Q: What does PBEsol give for the copper oxide CuO (space group #216)?
A: The mean atomic volume is 11.0 Å3/atom.
In the lab, CuO (C2/c) shows a volume of 10.13 Å³/atom (diffraction).

Task: estimate the DD-r²SCANH result for Tl₂ZrCl₄IBr (space group #8) (+4.5% (001) biaxial strain).
Answer: computed direct gap Eg,dir 4.720 eV

Task: estimate the MACE-MPA-0 (machine-learned potential) result for the strontium lanthanum aluminum nitride SrLa₂AlN (space group #123).
Answer: heat of formation -0.66 eV/atom

Task: estimate the optB86b-vdW result for the radium lanthanum ruthenium oxide Ra₂LaRuO₆ (space group #225) (remark: not the ground state).
Answer: net magnetic moment μ 0.30 Bohr magnetons per atom

Q: What does HSE06 give for the Ru-Co-Al compound Ru₂CoAl₄ (space group #166) (uniaxially strained by +1% along [11-20])?
A: The mean atomic volume is 14.0 Å3/atom.

Task: estimate the optB86b-vdW result for Mn3HgS3Te (space group Pmm2) (on the lattice of Mg3HgS3Te).
Answer: net magnetic moment μ 1.87 Bohr magnetons per atom

Task: estimate the vdW-DF-C09 result for Cs2NaRhCl6 (space group Fm-3m).
Answer: mean atomic volume 26.0 Å3/atom

Q: What does HSE06 give for Au₂MnGeS₄ (space group #82) (fixed Ag₂MnGeS₄ cell)?
A: The maximum spin magnetic moment on a single atom is 4.485 μB.

Q: What does PET-OMat-S (machine-learned potential) give for the Ni-Cu-In compound NiCuIn₄ (space group #97)?
A: The elastic modulus C44 is 12.09 GPa, the Poisson's ratio νH in the Hill approximation is 0.403, the longitudinal wave speed cL in a polycrystal is 3.290 km s⁻¹, the polycrystalline transverse sound velocity is 1.329 km s⁻¹ and the Debye temperature ΘD from the average sound velocity is 167.0 K.

Q: What does HSE06 give for Bi₂VSbO₈ (space group #82) (at a pressure of 20 GPa)?
A: The computed band gap is 3.17 eV.

Q: What does HSE06 give for the sodium barium lanthanum iodide NaBaLaI₆ (space group #143)?
A: The computed band gap is 3.85 eV.

Task: estimate the HISS+SOC result for In₅NP₃As (space group #44) (uniaxially strained by -1% along [100]).
Answer: mean atomic volume 23.2 Å3/atom

Q: What does GW (G0W0 from HSE06) give for the beryllium cadmium selenide BeCd₃Se₄ (space group #121)?
A: The computed direct gap Eg,dir is 2.390 eV.

Task: estimate the PBEsol result for the Nb-Ag compound NbAg₅ (space group #123).
Answer: elastic modulus C33 168.0 GPa, elastic modulus C44 58.22 GPa, Poisson's ratio νH in the Hill approximation 0.384, longitudinal wave speed cL in a polycrystal 4.137 km s⁻¹, polycrystalline transverse sound velocity 1.795 km s⁻¹ and Debye temperature ΘD from the average sound velocity 236.2 K

Task: estimate the BLYP result for the indium aluminum arsenide InAl₂As₃ (space group #156).
Answer: mean atomic volume 27.0 Å3/atom

Q: What does SOGGA11 give for the molybdenum aluminum carbide Mo₂AlC (space group #166)?
A: The heat of formation is -0.24 eV/atom.